Computed values

Formula & Symmetry & System & Theory & Volume [Å³/atom] & experimental value \\
\hline
beta-BaCu2S2 & - & - & PET-OMat-S (machine-learned potential) & 19.4 & BaCu2S2 (Pnma): volume = 19.67 Å³/atom (diffraction) \\
Sr2SnTiO6 & Fm-3m, no. 225 & - & SevenNet-l3i5 (machine-learned potential) & 13.1 & - \\
Ga4Al3P7 & R3m & +2% biaxial strain in the (0001) plane & DFT (PBE) & 21.5 & - \\
Nb3AsP2 & C2, no. 5 & - & DFT-LDA & 15.8 & - \\
In3Cu5O4 & Pm, no. 6 & - & DFT (PBE) & 17.5 & - \\
Na6CO & P-6m2 & - & DFT (PBEsol) & 17.8 & - \\
Mg5ZnO6 & C2/m, no. 12 & -1% isotropic strain within the (001) plane & PET-MAD-S 1.6 (machine-learned potential) & 9.2 & - \\
K2ZrMoO6 & P4/mmm & at 6 GPa & SCAN & 12.8 & - \\
Li2NbSbO6 & R3, no. 146 & - & DFT (PBE) & 11.7 & - \\
Ru2Rh3CoAl6 & Pmmm, no. 47 & - & MACE-MPA-0 (machine-learned potential) & 13.2 & - \\
Zr2TiVSi4 & Pmm2, no. 25 & - & DFT (r2SCAN) & 16.3 & - \\
cubic indium digermanate & - & - & DFT (PBEsol) & 10.6 & In2Ge2O7 (C2/m): volume = 12.73 Å³/atom (300 K, diffraction) \\
BST 50/50 (BaSrTi2O6) & P4mm, no. 99 & - & r²SCAN+rVV10 & 12.3 & - \\
AgIn2 & I4/mmm & at 1.5 GPa & DFT (PBE) & 22.5 & AgIn2 (I4/mcm) at ambient pressure: volume = 22.17 Å³/atom (diffraction) \\
SiGe & P3m1 & - & DFT-LDA & 20.8 & - \\
ordered Sn0.1Ge0.6Si0.3 & Cm, no. 8 & uniaxial strain ∥ [100]: -1.2% & DFT (PBEsol) & 22.7 & - \\